| crystal | symmetry | system | measured | theory | remark | result |
|---|---|---|---|---|---|---|
| orthorhombic Hf2ZrVO8 | Cmmm | biaxially strained by -2.4% in the (001) plane | - | vdW-DF | - | volume 12.1 Å³/atom |
| cubic perovskite CsSnF3 | - | - | - | PET-OMat-S (machine-learned potential) | - | longitudinal speed of sound in a polycrystal 3.718 km/s; transverse speed of sound in a polycrystal 1.917 km/s; elastic Debye temperature 227.5 K |
| orthorhombic PtNiCu2Al4 | Pmmm | - | - | r2SCAN | - | density of states within about 0.2 eV of the Fermi level 0.231 states/eV per atom |
| hexagonal LiGaC | P6_3/mmc | - | - | MACE-MPA-0 (machine-learned potential) | - | bulk modulus 76 GPa |
| CdBiO2Cl | P21/m | +1% uniaxial strain along [001], other dimensions held | - | PBE+D3 | - | computed smallest direct gap 3.009 eV |
| trigonal InAlPSb | P3m1 | - | - | PET-OMat-S (machine-learned potential) | - | volume 28.0 Å³/atom |
| HfSi5N8 | I-4 | - | - | PET-MAD-S 1.6 (machine-learned potential) | - | bulk modulus 239 GPa |
| tetragonal BaTiO3 | - | - | highest zone-centre phonon = 520 cm⁻¹ (tetragonal perovskite, powder, 300 K, Raman spectroscopy) | PBE | without LO-TO splitting | highest zone-center phonon frequency 572 cm-1 |
| monoclinic ZnMnS2 | Cm | - | - | PBEsol | - | net magnetic moment 0.00 μB/atom |
| Gd4Zn3Si5 | P-6m2 | - | - | PBE+U | - | volume 20.0 Å³/atom |
| orthorhombic ZnSiO3 | Ibam | - | - | PBEsol | - | hole mass (harmonic mean over directions) 1.633 m_e |
| monoclinic In5P2AsBi2 | Cm | - | - | r2SCAN | - | density 6.076 g/cm³; mean distance to the nearest neighbour 2.648 Å; lattice constant a 23.02 Å; lattice constant b 4.428 Å; lattice constant c 6.292 Å; β of the conventional cell 105.8 ° |